Simulation summary

GGA-PBEsol run on Ti2PbBaO6 (Fm-3m, #225) finished: calculated smallest direct gap = 1.828 eV
GGA-PBEsol run on AlBN2 (P3m1) finished: calculated smallest direct gap = 4.994 eV
PBEsol0 run on alpha-Ge3N4 finished: calculated smallest direct gap = 4.537 eV
LDA run on Si2GeO6 (C222), +2% biaxial strain in the (001) plane, other dimensions held finished: calculated smallest direct gap = 4.442 eV
PBE0@PBE run on wurtzite BP (P63mc) finished: calculated smallest direct gap = 4.266 eV; vs experiment: BP (F-43m): smallest direct gap = 4.25 eV (film, photo- and electroreflectance)
HSE06 run on HfGeO4 (Cmmm, #65) finished: calculated smallest direct gap = 3.189 eV
GGA-PBE run on Ti3HfO8 (Cm, #8), at 5 gigapascals finished: calculated smallest direct gap = 2.577 eV
HSE06 run on Au2S (Pn-3m, #224), at 3 gigapascals finished: calculated smallest direct gap = 2.755 eV
GW (G0W0@PBE) run on AlIn2As3 (P3m1, #156) finished: calculated smallest direct gap = 0.668 eV
HSE06@PBE run on Pb3CaI8, isolated sheet finished: calculated smallest direct gap = 3.806 eV
HSE06 run on YScTaNbO8 (P2) finished: calculated smallest direct gap = 5.512 eV
GW (G0W0@PBE) run on K2TaNbO6 (Fm-3m) finished: calculated smallest direct gap = 2.637 eV
GGA-PBEsol run on MgCdCu4Si2Se8 (Pm), -2% biaxial strain in the (001) plane finished: calculated smallest direct gap = 0.670 eV
AM05 run on Ti3SrBa2O9 (P4mm, #99), (001) biaxial strain, ε = +2.4% finished: calculated smallest direct gap = 1.971 eV
LDA run on AlScIn4N6 (P3m1, #156), at 5 gigapascals finished: calculated smallest direct gap = 0.786 eV
GGA-PBEsol run on ZnCdMg2O4 (P4mm, #99) finished: calculated smallest direct gap = 2.131 eV
LDA run on InGa2AlO6 (R3) finished: calculated smallest direct gap = 3.126 eV
r²SCAN+D3(BJ) run on PF5 (I4/m, #87) finished: calculated smallest direct gap = 7.517 eV
GGA-PBE run on PbIBr (P4/nmm) finished: calculated smallest direct gap = 1.854 eV
PBE0@PBE run on MoW3Te8 (P-6m2, #187) finished: calculated smallest direct gap = 1.955 eV
PBE+D3(BJ) run on Mg2Ca2OF6 (Pmmn, #59), (001) biaxial strain, ε = +1% finished: calculated smallest direct gap = 4.702 eV
PBEsol0 run on Ga6Se7 (P21/m, #11), at 4 gigapascals (remark: doubtful) finished: calculated smallest direct gap = 0.972 eV
SCAN run on GeSi3 (R3, #146) finished: calculated smallest direct gap = 1.098 eV
GGA-PBEsol run on HfSiO4 (C2, #5), at 4 gigapascals finished: calculated smallest direct gap = 5.166 eV